We ran PET-OMAD-S (machine-learned potential) on VTaN2 (space group P-6) and found that its elastic stiffness c44 is 174.0 GPa, its ν (Hill average) is 0.259, its longitudinal sound speed in the polycrystalline material is 6.841 km/s, its polycrystalline shear wave velocity is 3.902 km/s and its Debye characteristic temperature from elastic data is 596.5 K.

When ScCu2InO4 (space group P-3m1) is calculated with r²SCAN, the enthalpy of formation is -1.96 eV atom⁻¹.

We ran LDA on In2S3 (indium(III) sulfide) (space group R-3c) (remark: without LO-TO splitting) and found that its highest-frequency Γ mode without LO–TO splitting is 345 1/cm. Experimentally, In2S3 (tetragonal defect spinel, I41/amd) has a highest zone-centre phonon of 367 cm⁻¹ (Raman scattering).

When ordered ZnSn0.5Ge0.5O3 (space group R3) ((0001) plane strained biaxially by +1.2%) is calculated with rigid-ion Morse (force field), the energy relative to the unstrained structure is 3.797 meV per atom and the mean in-plane normal stress in the tension-positive convention is 4.778 GPa.

When YAuK2Cl6 (space group Fm-3m) (lattice fixed to that of K2AuSbCl6) is calculated with r²SCAN, the calculated band-gap energy is 2.60 eV.

We ran GFN1-xTB (tight binding) on Sn4Ge9Si3 (space group Cm) (-1% biaxial strain in the (100) plane) and found that its mean atomic volume is 25.1 Å3/atom.

We ran HSE06 on delafossite cuprous aluminate (space group R-3m) and found that its calculated band-gap energy is 3.32 eV.

When a 2D form of In6TeSSe4 (uniaxial strain of +3.2% in the sheet plane, transverse to the shortest primitive vector, no Poisson relaxation) is calculated with PBE+rVV10L (remark: doubtful), the ionisation energy is 5.75 eV.

We ran PBE on TiWO4 (space group P21/c) and found that its mean atomic volume is 11.2 Å3/atom.

When stannite-type copper cadmium tin selenide ((001) plane strained biaxially by -0.8%) is calculated with HSE06, the calculated band-gap energy is 0.61 eV. In the lab, unstrained Cu2CdSnSe4 (tetragonal, I-42m) shows a band gap of 0.96 eV.

When GeSiN2O (space group Cm) (+3% uniaxial strain along [010]) is calculated with PBE, the harmonic mean of the directional hole effective masses is 2.323 m_e and the uniaxial stress σ (positive in tension) is 6.441 GPa.

We ran PBE on α-cadmium sulphate (uniaxially strained by -4.5% along [001]) and found that its d_max from O to its first coordination shell is 1.499 Å and its average lateral strain is 0.986 %.

We ran PBE on CuPt-ordered In0.5Ga0.5As (space group R3m) (+1% biaxial strain parallel to (0001), zero out-of-plane strain) and found that its average nearest-neighbor distance ⟨dNN⟩ is 2.552 Å, its shortest bond length from Ga to its first coordination sphere is 2.492 Å and its d_max from Ga to its first coordination shell is 2.578 Å.

When TiMoRu3Ni3 (space group P4mm) is calculated with rSCAN, the average DOS within approximately ±0.2 eV of the Fermi level is 0.725 states/eV per atom.

We ran HSE06@PBE on Rb2SnCl6 (rubidium hexachlorostannate) (space group Fm-3m) and found that its calculated lowest direct bandgap is 3.713 eV. When it is measured, the optical gap is 4.42 eV (powder, diffuse reflectance).

When ordered Sn0.25Si0.75O2 (space group Pmm2) is calculated with r²SCAN, the harmonic mean of the directional hole effective masses is 1.380 m_e and the ΔE relative to the Immm configuration is 20.08 meV per atom.